{"compound": "CsLaSeTe", "space_group": "R3m", "method": "PET-OMat-S (machine-learned potential)", "C44 [GPa]": 15.29, "Poisson's ratio (Hill)": 0.265, "longitudinal acoustic velocity (polycrystalline average) [km/s]": 3.078, "transverse acoustic velocity vT in polycrystalline form [km/s]": 1.741, "elastic Debye temperature θD [K]": 168.1}
{"compound": "FrNa2AsO4", "space_group": "I-42m", "method": "DFT-PBEsol", "incompressibility [GPa]": 43}
{"compound": "calcite CaCO3", "space_group": "R-3c", "system": "at 2.5 GPa", "method": "SevenNet-0+D3(BJ) (machine-learned potential)", "volume [Å^3/atom]": 12, "measured": "CaCO3 (R-3c) at ambient pressure: volume 12.25 Å³/atom (diffraction)"}
{"compound": "monoclinic In3Mg2Pd2Sr", "space_group": "Cm", "method": "r²SCAN+D3(BJ)", "calculated energy band gap [eV]": 0.0}
{"compound": "trigonal GeRu5", "space_group": "P-3m1", "method": "DFT-PBEsol", "remark": "doubtful: the cell is unstable against strain in DFT", "C11 [GPa]": 390.6, "C12 [GPa]": 346.1, "C13 [GPa]": 147.5, "C33 [GPa]": 505.3, "C44 [GPa]": 29.29}
{"compound": "tetragonal CuO4Sr2Zn", "space_group": "P4/mmm", "system": "(001) biaxial strain, ε∥ = +2%, ε⊥ = 0", "method": "CHGNet 0.3.0 (machine-learned potential)", "remark": "without LO-TO splitting", "top zone-centre optical mode [cm⁻¹]": 627}
{"compound": "rhombohedral Bi2GeTe4", "space_group": "R-3m", "method": "DFT (LDA)", "volume [Å^3/atom]": 31, "measured": "volume 29.61 Å³/atom (diffraction)"}
{"compound": "Ti4SbN2S", "space_group": "P-6m2", "method": "MACE-MPA-0 (machine-learned potential)", "remark": "without LO-TO splitting", "top zone-centre optical mode [cm⁻¹]": 460}
{"compound": "orthorhombic Fe4W", "space_group": "Fmmm", "method": "DFT-PBEsol", "remark": "doubtful: it relaxed to a cell whose proportions differ from the given one's by over 8%", "DOS within ~0.4 eV of EF [states/eV per atom]": 0.796, "electron spin polarization in an energy window around EF [%]": 16.89, "highest Γ-point phonon frequency of the simulation cell [cm⁻¹]": 303.8, "largest on-site spin moment [μB]": 2.484}
{"compound": "cubic antiperovskite Ca3GeO", "space_group": "Pm-3m", "system": "under 4 GPa", "method": "MACE-MPA-0 (machine-learned potential)", "volume [Å^3/atom]": 21, "measured": "Ca3GeO (Pm-3m) at ambient pressure: volume 21.14 Å³/atom (diffraction)"}
{"compound": "orthorhombic MgPSbSn", "space_group": "I212121", "method": "OFR2", "remark": "doubtful: it includes the strain energy of another functional's geometry", "ΔEf [eV/atom]": -0.2}
{"compound": "monoclinic Bi3La3Se2TeY3", "space_group": "Cm", "method": "DFT-r2SCAN", "volume [Å^3/atom]": 31}
{"compound": "SnS2", "space_group": "Pbcn", "method": "DFT-r2SCAN", "cell parameter a [Å]": 5.848, "b [Å]": 7.234, "unit cell dimension c [Å]": 6.372, "crystallographic density Dx [g/cm³]": 4.506, "mean NN distance [Å]": 2.527, "average distance between Sn and its 6 nearest neighbours [Å]": 2.572, "measured": "SnS2 (α): density 4.5 g/cm³"}
{"compound": "Pb5SnS4Se2", "space_group": "P-3m1", "system": "+2.4% biaxial strain in the (11-20) plane, other dimensions held", "method": "LC-ωPBE", "calculated smallest direct gap [eV]": 4.567, "strain energy per atom [meV atom⁻¹]": 12.65, "mean biaxial stress (tension positive) [GPa]": 2.831}
{"compound": "cubic SSc3Zn", "space_group": "Pm-3m", "method": "DFT (LDA)", "ΔEf [eV/atom]": -0.8}
{"compound": "rhombohedral In2LaO6Sc", "space_group": "R-3", "system": "uniaxial strain ∥ [11-20]: +0.8%", "method": "SevenNet-l3i5+D3(BJ) (machine-learned potential)", "volume [Å^3/atom]": 15}
{"compound": "orthorhombic CrNb5", "space_group": "Cmmm", "method": "HISS", "volume [Å^3/atom]": 17}
{"compound": "hexagonal GeRhTi", "space_group": "P63/mmc", "method": "DFT-r2SCAN", "ρph(300 K) in the ab plane [uOhm cm]": 39.07, "phonon-limited resistivity along the c axis at 300 K [uOhm cm]": 11.50, "EPC constant λ": 0.576, "300 K electron mean free path [nm]": 4.387}
{"compound": "rhombohedral HgInPSe", "space_group": "R3m", "method": "DFT-r2SCAN", "highest Γ-point phonon frequency of the simulation cell [cm⁻¹]": 336.2}
{"compound": "TaRuAs", "space_group": "F-43m", "system": "+3% biaxial strain in the (111) plane, other dimensions held", "method": "PBEsol+SOC", "remark": "doubtful: the gap is so narrow that the bands may be crossed or inverted", "calculated smallest direct gap [eV]": 0.377}
{"compound": "monoclinic BrCaPS2", "space_group": "C2/m", "method": "r²SCAN+rVV10", "remark": "doubtful: it includes the strain energy of another functional's geometry", "ΔEf [eV/atom]": -1.2}
{"compound": "1T-platinum disulfide", "space_group": "P-3m1", "method": "rev-vdW-DF2", "volume [Å^3/atom]": 18, "measured": "volume 18.26 Å³/atom (diffraction)"}
{"compound": "rhombohedral RbS2Y", "space_group": "R-3m", "method": "DFT-PBEsol", "calculated smallest direct gap [eV]": 2.830}
{"compound": "ZnAl2O4 spinel", "space_group": "Fd-3m", "system": "-2.25% uniaxial strain along [111]", "method": "DFT-r2SCAN", "volume [Å^3/atom]": 9, "measured": "unstrained ZnAl2O4 (Fd-3m): volume 9.46 Å³/atom (diffraction)"}